- trigonal SnZnO2 in P3m1: SevenNet-0 (machine-learned potential) (remark: without LO-TO splitting) maximum zone-center phonon frequency (no LO-TO splitting) 443 cm^-1
- hexagonal TaNb2N3 in P-6m2: revTPSS average volume per atom 11.0 Å³/atom
- orthorhombic BaPbTi2O6 in Pmm2, at the lattice parameters of BaPbZr2O6: GGA-PBEsol mean nearest-neighbour (NN) spacing 2.066 Å, mean bond length between the Ti site and its 6 nearest neighbours 2.101 Å
- GaAl2F9 in P-3m1: GGA-PBE calculated minimum vertical band gap 6.067 eV
- monoclinic SnSi7C8 in Pm, (001) plane strained biaxially by -1.5%: GGA-PBE longest Sn–X distance (X = first-shell neighbor) 2.127 Å, lattice strain Δd/d0 of the (001) planes 0.356 %
- tetragonal In2NSb in P4/mmm: GGA-PBE average volume per atom 22.7 Å³/atom
- cubic perovskite LaAlO3, (111) plane strained biaxially by +2%, remaining dimensions unchanged: PET-OMAD-S (machine-learned potential) E(ε) − E(0) 12.60 meV/atom, mean biaxial stress (tension positive) 8.936 GPa
- PtS2, nanosheet: MS2 VBM depth below vacuum 6.59 eV
- orthorhombic NaLiGa2Se4 in C222_1, +1.5% uniaxial deformation along [010], cell otherwise fixed: r2SCAN+D3(BJ)-ATM harmonic mean of the directional hole effective masses 0.770 m_e
- monoclinic Sn2GeSi5 in Pm, (100) plane strained biaxially by +1.5%: r²SCAN average volume per atom 24.3 Å³/atom
- rock-salt YN: HSE calculated minimum vertical band gap 1.597 eV; vs experiment: smallest direct gap 1.45 eV (powder, optical absorption edge)
- trigonal Mg2Cd4S3Te3 in P3m1: GGA-PBEsol average volume per atom 28.6 Å³/atom
- orthorhombic NbW3Se8 in Pmm2: PBE+D3(BJ) average DOS within approximately ±0.4 eV of the Fermi level 0.266 states/eV per atom
- orthorhombic ZrNbCN in Pmm2: GGA-PBE calculated band gap Eg 0.00 eV
- HgCl2, nanosheet: PET-OMat-S+D3(BJ) (machine-learned potential) (remark: without LO-TO splitting) maximum zone-center phonon frequency (no LO-TO splitting) 214 cm^-1
- trigonal ZrSnSSe3 in P3m1, (0001) plane strained biaxially by +2.4%, remaining dimensions unchanged: SevenNet-l3i5+D3(BJ) (machine-learned potential) E(ε) − E(0) 11.04 meV/atom, mean biaxial stress (tension positive) 2.815 GPa